- Ag₂MnSeO₆ (R3, rhombohedral): hybrid DFT (HSE06) largest on-site spin moment 2.950 μ_B, median photon energy hν for optical transitions 6.377 eV
- BaCrS2 (P4/nmm), spins up-up-down-down: PBEsol+SOC largest on-site spin moment 3.183 μ_B, largest orbital moment magnitude on any atom 0.009 μ_B, energy relative to the ferromagnetically initialized state 33.01 meV per Cr atom
- RbErS₂ (R3̄m, rhombohedral), at 6 GPa: PBEsol+SOC largest on-site spin moment 2.633 μ_B, largest orbital moment magnitude on any atom 4.078 μ_B
- TiVPtS₆ (Cm, monoclinic): HSE06+D3(BJ) largest on-site spin moment 1.176 μ_B
- WRu (Pm3̄m, cubic), with the lattice vectors of TiRu: DFT-PBEsol largest on-site spin moment 0.294 μ_B
- FeOBr (P2/c, monoclinic): BEEF-vdW largest on-site spin moment 3.701 μ_B
- Tl₂MnFCl₃ (Immm, orthorhombic): HISS (remark: not the ground state) largest on-site spin moment 4.405 μ_B
- Cu2MnSbS4 (Fmm2), spins 120° spiral: hybrid DFT (HSE06) largest on-site spin moment 4.236 μ_B
- TiCoNiAl (F4̄3m, cubic): PBEsol+SOC (remark: doubtful) largest on-site spin moment 0.467 μ_B
- LiLa₂RuO₆ (P2₁/c, monoclinic), (001) biaxial strain, ε = +2.4%: WC largest on-site spin moment 1.803 μ_B [experimental value: unstrained LiLa2RuO6 (P21/c): ordered moment = 2.2 μB (powder, for Ru, neutron diffraction)]
- U₃O₈ (Cmmm, orthorhombic), optimized from a Cmmm geometry: OFR2 largest on-site spin moment 0.762 μ_B
- Sn₂NiF₆ (P3̄, trigonal), FM: BEEF-vdW largest on-site spin moment 1.671 μ_B
- MnBr3 (R-3), spins alternating (10-10) planes: hybrid DFT (HSE06) largest on-site spin moment 4.012 μ_B
- UBiTe (P4/nmm, tetragonal): HISS largest on-site spin moment 2.770 μ_B
- LiVPO₅ (C2/m, monoclinic): DFT (r2SCAN) largest on-site spin moment 1.048 μ_B, ΔE (vs. Pnma phase) 120.6 meV/atom
- ScVTa₂O₈ (P2, monoclinic): hybrid DFT (HSE06) largest on-site spin moment 1.854 μ_B
- MnTiF6 (P-1): hybrid DFT (HSE06) largest on-site spin moment 4.475 μ_B
- BaMnWO6 (P312): WC largest on-site spin moment 2.683 μ_B
- CdMnTe2 (Cm), -1% biaxial strain in the (001) plane: DFT-PBEsol largest on-site spin moment 4.100 μ_B, E(ε) − E(0) 1.312 meV/atom, mean biaxial stress (tension positive) -0.658 GPa
- Y₂NiSnO₆ (P4/mmm, tetragonal): HSE03 (remark: doubtful) largest on-site spin moment 1.693 μ_B
- NiMoF6 (R-3), +1.2% uniaxial strain along [0001]: DFT (r2SCAN) largest on-site spin moment 1.733 μ_B, E(ε) − E(0) 0.361 meV/atom, uniaxial normal stress (compression negative) 0.808 GPa
- CrMnSb₂O₈ (Cmmm, orthorhombic), +0.75% shear, axes [010] and [100]: hybrid DFT (HSE06) largest on-site spin moment 3.769 μ_B
- CuV₂O₆ (P1̄, triclinic): DFT (r2SCAN) largest on-site spin moment 0.633 μ_B [experimental value: ordered moment = 0.7 μB (triclinic, for Cu, 0 K, powder neutron diffraction with NMR extrapolation)]
- C10H22MnN4O16P4 (P-1), at 7.5 GPa: r2SCAN+rVV10+SOC largest on-site spin moment 4.546 μ_B, largest orbital moment magnitude on any atom 0.001 μ_B
- NaNdO₂ (R3̄m, rhombohedral): optPBE-vdW (remark: doubtful: the cells may be in different spin or electronic states, so their differences needn't come from the stated change) largest on-site spin moment 2.816 μ_B
- Cr₅NiTe₈ (P2/m, monoclinic): hybrid DFT (HSE06) (remark: doubtful) largest on-site spin moment 3.660 μ_B
- KMnVF₆ (P312, trigonal): EV93 largest on-site spin moment 4.587 μ_B
- Cu2FeAlO4 (P-3m1): GAM largest on-site spin moment 3.999 μ_B
- Mo₂VS₄Se₂ (P3m1, trigonal): r2SCAN+D3(BJ) largest on-site spin moment 1.069 μ_B
- Cs2MnCl5Br (I4mm), spins 120° spiral: PBEsol+U largest on-site spin moment 3.090 μ_B, ΔE vs. the calculation with initially parallel spins -1.127 meV per Mn atom
- C₁₄H₂₀MnN₂O₁₀ (P1̄, triclinic): optB88-vdW largest on-site spin moment 4.576 μ_B
- Ca₂RuCuO₆ (R3, rhombohedral): HLE16 largest on-site spin moment 1.465 μ_B